Simulation summary

Experimentally, MgS (Fm-3m) has a volume of 17.61 Å³/atom (diffraction). When MgS (magnesium monosulfide) (F-43m) is calculated with HSEsol, the average volume per atom is 22.4 Å³/atom.